Calculated properties

GGA-PBE gives tetragonal Tl₃ZnCl₅ (I4/mcm, #140) a calculated band-gap energy of 3.12 eV.
r2SCAN+rVV10 gives tetragonal In₂AsN (P4̄m2, #115) (-3% biaxial strain in the (001) plane) a calculated band-gap energy of 0.00 eV.
HSE gives monoclinic NaScZn₄As₄ (P2/m, #10) a calculated band-gap energy of 0.46 eV.
GW (G0W0@PBE) predicts that BiOF (R-3m) (-1.2% biaxial strain in the (0001) plane) has a calculated band-gap energy of 4.01 eV. As measured, unstrained BiOF (P4/nmm) has a band gap of 3.93 eV (powder, diffuse reflectance).
WC gives monoclinic Sr₂HfSnO₆ (C2/m, #12) a calculated band-gap energy of 3.71 eV.
GGA-PBEsol predicts that cubic LuBiAl₂O₆ (Fm3̄m, #225) (at 6 GPa) has a calculated band-gap energy of 2.54 eV.
HSE gives rhombohedral Pb₂ZrTiO₆ (R3m, #160) a calculated band-gap energy of 4.16 eV.
GW (G0W0@PBE) predicts that anatase-type ZrO₂ has a calculated band-gap energy of 5.65 eV. As measured, ZrO2 (phase not stated) has a band gap of 5.8 eV (indirect).
TASK gives trigonal PbSi₃C₄ (P3m1, #156) a calculated band-gap energy of 1.08 eV.
r²SCAN predicts that orthorhombic InCuS (Pma2, #28) has a calculated band-gap energy of 0.00 eV.
HSE06@PBE predicts that Ga2AlAs3 (P3m1) (+2.4% biaxial strain in the (0001) plane) (remark: doubtful: the step to a band edge, which was taken from another method's bands, may not hold here) has a calculated band-gap energy of 1.00 eV.
WC predicts that Ba2InSbSe5 (Cmc21) has a calculated band-gap energy of 0.70 eV. In experiments on it, the band gap is 1.92 eV (powder).
revPBE predicts that monoclinic NbW₃O₈ (P2/m, #10) has a calculated band-gap energy of 0.00 eV.
PBE+D3(BJ) gives γ-CuBr (F4̄3m, #216) (+1% uniaxial strain along [111]) a calculated band-gap energy of 0.95 eV. When unstrained CuBr (F-43m) is measured, the band gap is 3.0 eV.
HSEsol gives orthorhombic Sc₂InN₃ (Immm, #71) (at 2 GPa) a calculated band-gap energy of 2.19 eV.
HSE06@PBE predicts that cubic NaPbZrNbO₆ (F4̄3m, #216) has a calculated band-gap energy of 4.49 eV.
GGA-PBEsol gives CrWCN (P3m1) a calculated band-gap energy of 0.00 eV.
GW (G0W0@PBE) predicts that rock salt ZnO (+1.5% biaxial strain in the (001) plane) has a calculated band-gap energy of 1.82 eV. When unstrained ZnO (P63mc) is measured, the band gap is 3.2 eV (bulk).
rev-vdW-DF2 gives hexagonal SnC (P6̄m2, #187) a calculated band-gap energy of 0.27 eV.
r²SCAN predicts that tetragonal MnSn₂ (I4/mcm, #140) has a calculated band-gap energy of 0.00 eV.
revTPSS predicts that tetragonal NiAg₂Al₃ (P4/mmm, #123) (+1.5% biaxial strain in the (001) plane) has a calculated band-gap energy of 0.00 eV.
HSEsol predicts that trigonal GaAlNSb (P3m1, #156) has a calculated band-gap energy of 0.00 eV.
GGA-PBEsol predicts that monoclinic Pb₃Nb₂O₈ (C2, #5) (on the lattice of Pb3V2O8) has a calculated band-gap energy of 3.04 eV. Experimentally, unstrained Pb3Nb2O8 (phase not stated) has a band gap of 2.72 eV.
GGA-PBE predicts that trigonal Ba₂ZrVS₆ (P3̄m1, #164) (-1.5% biaxial strain in the (11-20) plane) has a calculated band-gap energy of 0.00 eV.